Within PBEsol, Ca2MgRhO6 (R-3, rhombohedral) (-3.6% biaxial strain in (0001), no Poisson relaxation) (remark: not the ground state) is found to have a net spin moment of 0.00 μ_B/atom.
Within LDA, CuAg (Pmma, orthorhombic) is found to have a reflectance at 589 nm of 75.28 %, a real refractive index (589 nm) of 0.985, an optical extinction coefficient at a wavelength of 589 nm of 3.464, a real refractive index (193 nm) of 0.971 and an optical extinction coefficient at a wavelength of 193 nm of 1.433.
Within PBEsol, NbMoN2 (Pmma, orthorhombic) is found to have a mean density of states in a window of roughly ±0.2 eV centred on E_F of 0.437 states/eV per atom.
ZrTi4Se10 (P-3m1, trigonal) (in the unit cell of ZrTi4S10) was studied in r2SCAN+D3(BJ), where its elastic stiffness constant C33 equals 118.2 GPa, its elastic stiffness constant C44 equals 35.41 GPa and its Poisson's ratio (Hill) equals 0.256.
Ti3Ru2Ir (I4/mmm, tetragonal) (I4/mmm-type order, 67% pairs of dissimilar atoms) was studied in r²SCAN, where its calculated density equals 10.22 g/cm³, its average nearest-neighbor distance equals 2.656 angstrom, its length of lattice vector a equals 4.351 angstrom and its c-axis length equals 18.47 angstrom.
NbAg8 (I4/mmm, tetragonal) was studied in vdW-DF-cx, where its mean density of states in a window of roughly ±0.2 eV centred on E_F equals 0.711 states/eV per atom.
AuAs3O8 (C2/m, monoclinic) was studied in MGGAC, where its m_e* equals 0.61 m_0.
Within rMS-RPBEl, lead metavanadate (PbV2O6) (P-31m, trigonal) (remark: doubtful: it includes the strain energy of another functional's geometry) is found to have a heat of formation of -1.89 eV/atom. In the lab, PbV2O6 (Pnma) shows a formation enthalpy of -1842 kJ/mol (room-temperature solution calorimetry).
Within MACE-MPA-0 (machine-learned potential), MnFe3Si4 (R3, rhombohedral) (-0.8% equibiaxial strain in (0001)) is found to have an atomic volume of 10.9 Å^3/atom.
Within r²SCAN, V5Cu (P4/mmm, tetragonal) is found to have a calculated density of 6.763 g/cm³, an average nearest-neighbor distance of 2.548 angstrom, a length of lattice vector a of 3.004 angstrom, a c-axis length of 8.657 angstrom and a mean distance between the vanadium site and the 14 closest atoms of 2.737 angstrom.
Mg2SnSiN4 (I-4) (-1.5% biaxial strain in the (001) plane) was studied in PBEsol+D3, where its ΔE vs. the undeformed cell equals 2.054 meV per atom and its average of the two in-plane principal stresses (tension taken as positive) equals -1.833 GPa.
Ni2Ag2Cu3Al3 (Cm, monoclinic) (under an applied pressure of 9 GPa) was studied in r²SCAN, where its atomic volume equals 13.0 Å^3/atom.
Zr2SnSSe5 (Cm, monoclinic) (+0.8% equibiaxial strain in (001)) was studied in PET-MAD-S 1.6+D3(BJ) (machine-learned potential), where its ΔE vs. the undeformed cell equals 0.733 meV per atom and its average of the two in-plane principal stresses (tension taken as positive) equals 0.611 GPa.
Within PBEsol+DMFT, 1T-vanadium ditelluride (-3% equibiaxial strain in (0001)) is found to have a theoretical band gap of 0.00 eV.
Within SevenNet-0 (machine-learned potential), Au3Cu (I4/mmm, tetragonal) is found to have an atomic volume of 16.7 Å^3/atom. Measurements on Au3Cu (Pm-3m) find a volume of 17.07 Å³/atom (diffraction).
Within r²SCAN, BeMnS2 (I-42d, tetragonal) is found to have a threshold energy for strong absorption (10 per micrometer) of 3.070 eV, a reflectance at 589 nm of 20.01 %, a real refractive index (589 nm) of 2.619, an optical extinction coefficient at a wavelength of 589 nm of 0.000, a real refractive index (193 nm) of 2.375 and an optical extinction coefficient at a wavelength of 193 nm of 1.300.
CdMg3Te4 (Pmm2, orthorhombic) was studied in r²SCAN, where its heat of formation equals -0.93 eV/atom.
Te3As4 (R-3m) (+2.4% biaxial strain in the (0001) plane) was studied in r2SCAN+D4 (remark: doubtful: the average over energy may be far from the value at the Fermi level itself, and can even change the other way), where its mean density of states in a window of roughly ±0.2 eV centred on E_F equals 0.087 states/eV per atom.
Within GFN1-xTB (tight binding), In2Al2BP5 (Cm, monoclinic) (+1.2% equibiaxial strain in (010)) is found to have a ΔE vs. the undeformed cell of 2.645 meV per atom and an average of the two in-plane principal stresses (tension taken as positive) of 1.673 GPa.
Within r2SCAN+rVV10, germanium carbide (GeC) (P63/mmc, hexagonal) is found to have a wavenumber of the lowest-lying optical phonon at the Brillouin zone centre (negative if imaginary) of 51.83 cm^-1.
Within MS2, Nb6InGa (Pm-3, cubic) (remark: doubtful: the cell's symmetry or starting geometry may have kept it from a lower structure) is found to have a mean density of states in a window of roughly ±0.2 eV centred on E_F of 1.425 states/eV per atom.
TaN (P-62m) (+3% uniaxial strain along [1-100], other dimensions held) was studied in r²SCAN, where its ΔE vs. the undeformed cell equals 16.70 meV per atom and its uniaxial tensile stress (negative in compression) equals 15.58 GPa.
Cd2SeTe (P3m1, trigonal) was studied in PET-OMAD-S (machine-learned potential), where its atomic volume equals 31.1 Å^3/atom.
Within OFR2, MoRh (P4/mmm, tetragonal) (-0.8% equibiaxial strain in (001)) is found to have an atomic volume of 14.2 Å^3/atom.